Formula	Symmetry	System	Functional	Remark	Result	experiment
SnAgSc<sub>2</sub>	Fm-3m, no. 225	-	hybrid DFT (HSE06)	-	E<sub>form</sub> -0.50 eV atom⁻¹	-
ZnSe	P6<sub>3</sub>mc, no. 186	-	DFT (r2SCAN)	-	softest optical mode frequency at q = 0 (negative if unstable) 21.51 cm-1; mean clamped-ion dielectric constant 6.385; directionally averaged long-wavelength refractive index 2.527	ZnSe (F-43m): electronic permittivity 5.9, refractive index 2.62 (average index, visible)
Ga<sub>2</sub>Al<sub>2</sub>P<sub>2</sub>AsSb	Pmm2, no. 25	-	DFT-PBEsol	-	softest optical mode frequency at q = 0 (negative if unstable) 65.45 cm-1	-
Ni2In-type CaF<sub>2</sub>	-	-	HSE06+BSE	-	n(589 nm) with excitonic effects 1.642	CaF2 (Fm-3m): refractive index 1.42 (approximate, infrared)
V<sub>2</sub>Co<sub>3</sub>O<sub>8</sub>	P-1, no. 2	-	DFT (r2SCAN)	-	E<sub>form</sub> -1.91 eV atom⁻¹	-
AlPtSi	P4/nmm, no. 129	lattice fixed to that of PtGaSi	DFT (r2SCAN)	-	density of states within about 0.2 eV of the Fermi energy 0.314 states/eV per atom; Drude plasma energy ħω_p averaged over directions 6.525 eV; intraband plasma frequency ω<sub>p</sub> (E ∥ ab) 6.954 eV; ħω_p,c 5.567 eV; ⟨ρλ⟩ (orientational average) 11.82 10⁻¹⁶ Ω m²; (ρλ)_ab 10.32 10⁻¹⁶ Ω m²	-
W3TaGeSi7	P4mm	-	hybrid DFT (HSE06)	doubtful: it includes the strain energy of another functional's geometry	E<sub>form</sub> -0.34 eV atom⁻¹	-
ScCsSe<sub>2</sub>	R-3m, no. 166	-	DFT (r2SCAN)	-	CBM effective mass 0.56 m_e	-
NbVC<sub>2</sub>	R-3m, no. 166	-	AM05	-	E<sub>form</sub> -0.53 eV atom⁻¹	-
TiAlO₃	R3̄	biaxially strained by +0.5% in the (0001) plane	r2SCAN+D3(BJ)-ATM	-	density of states within about 0.2 eV of the Fermi energy 0.393 states/eV per atom; spin polarization P close to the Fermi level 100 %; largest local magnetic moment (spin contribution) 0.731 μB; energy relative to the unstrained structure 0.695 meV atom⁻¹; average in-plane stress (tensile positive) 2.267 GPa	-
PbPtO₄	Cmmm	-	MACE-MPA-0 (machine-learned potential)	-	softest optical mode frequency at q = 0 (negative if unstable) -65.73 cm-1	-
Cu<sub>2</sub>V<sub>2</sub>C	R-3m, no. 166	lattice fixed to that of V<sub>2</sub>Pd<sub>2</sub>C	DFT (r2SCAN)	-	300 K lattice-scattering resistivity in the basal plane 63.88 μΩ·cm; phonon contribution to the c-axis resistivity at 300 K 74.18 μΩ·cm; e-ph coupling constant 0.770; average distance an electron travels between collisions at 300 K 1.830 nm	-
MnCo	Pmma	+1% biaxial strain in the (001) plane, other dimensions held	HSEsol	-	softest optical mode frequency at q = 0 (negative if unstable) 162.4 cm-1	-
YGeTe3	P-31m	-	rVV10+SOC	doubtful: the gap is so narrow that the bands may be inverted	CBM effective mass 0.37 m_e	-
ZnTiZr	P4/mmm, no. 123	-	SevenNet-l3i5 (machine-learned potential)	-	E<sub>form</sub> -0.19 eV atom⁻¹	-
Al2SeS	P2/m	-	revTPSS	-	CBM effective mass 1.12 m_e	-